Simulation summary

According to r²SCAN+U, CdCl8Li2Pu (P2/m) has a volume of 24.8 Å³/atom.
According to DFT (r2SCAN), CmCuZnP2 (P3m1) has a volume of 18.1 Å³/atom.
At the r²SCAN+rVV10 level, AsCa4NTe (Cmcm) shows a volume of 24.3 Å³/atom.
According to r²SCAN+U, Mo2O12P3 (P-1) has a volume of 13.8 Å³/atom.
At the DFT (r2SCAN) level, Er2Ni2In (P4/mbm) shows a volume of 19.1 Å³/atom.
According to DFT (r2SCAN), Cu2TiZn4 (Cmmm) has a volume of 13.6 Å³/atom.
According to DFT (r2SCAN), C4Hf5Zr (C2/m) has a volume of 15.0 Å³/atom.
According to DFT (r2SCAN), B2Rh2Y (Fddd) has a volume of 14.2 Å³/atom.
According to DFT (r2SCAN), La2ZnSnS5 (Cmc21) has a volume of 23.2 Å³/atom.
According to r²SCAN+U, Ca2O6SnV (P21/c) has a volume of 11.6 Å³/atom.
At the r²SCAN+U level, Bi2GaNiO6 (R3) shows a volume of 12.2 Å³/atom.
At the DFT (r2SCAN) level, Au6Ba2InSi (R-3m) shows a volume of 25.0 Å³/atom.
According to DFT (r2SCAN), AuCa8Mg2 (C2/m) has a volume of 34.8 Å³/atom.
According to DFT (r2SCAN), NbCoNi6 (C2/m) has a volume of 11.4 Å³/atom.
At the DFT (r2SCAN) level, Ag5Au2Bi (Immm) shows a volume of 19.2 Å³/atom.
At the DFT (r2SCAN) level, thorium (Im-3m) shows a volume of 32.5 Å³/atom. As measured, it has a volume of 34.71 Å³/atom (diffraction).